Computed values

Cd12Zn4OTe15 (R3m), (10-11) surface; r2SCAN; surface energy per unit area: 0.24 J m⁻²
(001) tungstic oxide surface (No. 14), on: cation; r2SCAN+U; E_ads(H2O) on a metal or metalloid ion: -0.89 eV; E_ads(NH3) on a metal or metalloid ion: -1.41 eV; relative energy of adsorption ΔE_ad(H2O) − ΔE_ad(NH3) at a surface metal or metalloid ion: 0.52 eV
(10-10) F4NaTl surface (No. 186), against: Si; HSE06, as a correction to r2SCAN+rVV10; HSE06 ionization potential: 10.42 eV; HSE06 electron affinity: 5.98 eV
NdAlO3 (R-3c); r2SCAN; shear modulus of elasticity: 128 GPa; elastic modulus (E): 318 GPa
(2-1-12) Bi2Ca7I6Te surface (No. 162); r2SCAN; ionisation energy: 4.14 eV
B3LuO9Sr3 (No. 173); HSE06; calculated electronic band gap: 5.51 eV
RbNa9Pt14Cu5Au (C2/m); r2SCAN; E_f: -0.32 eV/atom
Cl34Gd3La9O (No. 6); r2SCAN+U ΔSCF, scaled to measurement; estimated lowest 4f→5d absorption energy of Ce³⁺: 3.59 eV
Cl4CuGa (No. 82); HSE06; calculated smallest valence-to-conduction band separation at the same k-point: 3.90 eV; calculated band gap with SOC: 3.83 eV
gallium monoselenide (No. 164); r2SCAN+rVV10; cell volume per atom: 24.6 Å3/atom; vs measured: GaSe (P63/mmc): volume 24.13 Å³/atom (diffraction)
O3SnTi (No. 87); r2SCAN+U; calculated density: 4.93 g/cm³
AlGeNi4Zn2 (No. 47); r2SCAN; calculated density: 8.21 g/cm³; decomposition energy (negative if stable): 35 meV/atom; cohesive energy (E_coh): 3.94 eV/atom; DOS at E_F: 0.46 per eV per atom
Ge2SiZr5 (No. 140); r2SCAN; total magnetic moment per atom: 0.00 μB/atom
Ge3NiO24Sr4Te4 (No. 149); r2SCAN; shear modulus of elasticity: 56 GPa; elastic modulus (E): 144 GPa
FeO6TaTi (No. 12); r2SCAN+U; calculated density: 5.80 g/cm³
Br3Nb2Te (No. 12); r2SCAN+D4; calculated smallest valence-to-conduction band separation at the same k-point: 0.56 eV